Calculated properties

## CrTiNbN3 (P3m1, #156)
PET-OMat-S (machine-learned potential) results
cell volume per atom: 9.8 Å³/atom

## ScAuAl (F-43m, #216)
r²SCAN results
lowest zone-centre optic mode frequency (negative when imaginary): 176.1 cm⁻¹

## Sr2BiNbO6 (Pmm2, #25), lattice fixed to that of Ba2BiNbO6
MS2 results
calculated direct band gap: 2.213 eV

## 8H-ZnS, -1% (0001) biaxial strain
PBEsol results
hole eff. mass (directional harmonic avg.): 0.412 mₑ
strain energy: 2.134 meV per atom
avg. in-plane stress (+ = tension): -1.626 GPa
lab value: unstrained ZnS (phase not stated): hole mass 0.58 m_e (300 K, zincblende and wurtzite not distinguished)

## PdNi5Sn2 (Pmm2, #25), [100]–[010] shear strain: +2.25%
PBE results
mean nearest-neighbour (NN) spacing: 2.584 Å
minimum distance from Ni to its nearest neighbors: 2.550 Å
longest center-to-vertex distance in the Ni coordination polyhedron: 2.895 Å

## CaCdS2O8 (Amm2, #38), uniaxial strain ∥ [100]: +1.2%
PBEsol results
longest center-to-vertex distance in the O coordination polyhedron: 1.494 Å
average lateral strain: -0.239 %

## Cu4NCl (P-43m, #215)
PBEsol results
lowest zone-centre optic mode frequency (negative when imaginary): -28.55 cm⁻¹

## V3N5 (Cmcm, #63)
SevenNet-l3i5 (machine-learned potential) results
cell volume per atom: 10.7 Å³/atom

## IrPtAl2 (P4/mmm, #123)
r²SCAN results
remark: doubtful: it includes the strain energy of another functional's geometry
formation enthalpy: -1.00 eV/atom

## CaCO3 (Pnma), +2.4% biaxial strain in the (001) plane
PBE+D3 results
calculated direct band gap: 4.792 eV

## ordered Rb0.6Na0.4Br (I4/mmm, #139)
PBE results
lattice parameter a: 4.773 Å
lattice constant c: 33.13 Å
volumetric mass density: 3.088 g/cm3
mean nearest-neighbour (NN) spacing: 3.222 Å
minimum distance from Na to its nearest neighbors: 3.108 Å
longest center-to-vertex distance in the Na coordination polyhedron: 3.375 Å

## WMoP2I2 (Pmc21), -1% uniaxial strain along [001]
r2SCAN+D3(BJ) results
lattice parameter a: 3.447 Å
cell length b: 12.73 Å
lattice constant c: 6.119 Å
volumetric mass density: 7.366 g/cm3
mean nearest-neighbour (NN) spacing: 2.522 Å
minimum distance from W to its nearest neighbors: 2.414 Å

## SiO2 (Fd-3m), +3.6% uniaxial strain along [001], other dimensions held
PBE results
remark: doubtful
hole eff. mass (directional harmonic avg.): 1.404 mₑ

## BeBr2 (Ibam, #72), uniaxial strain ∥ [001]: -2.4%
LDA results
cell volume per atom: 23.8 Å³/atom
lab value: unstrained BeBr2 (Ibam): volume 26.77 Å³/atom (diffraction)

## TiNbGe2 (Cmmm, #65), -1% (001) biaxial strain
r²SCAN results
longest center-to-vertex distance in the Ge coordination polyhedron: 3.062 Å
εzz (z normal to the (001) plane): 0.938 %

## PtNiGeSi (P21/m, #11), -0.75% (100) biaxial strain
PBE results
longest center-to-vertex distance in the Si coordination polyhedron: 2.479 Å
εzz (z normal to the (100) plane): 0.847 %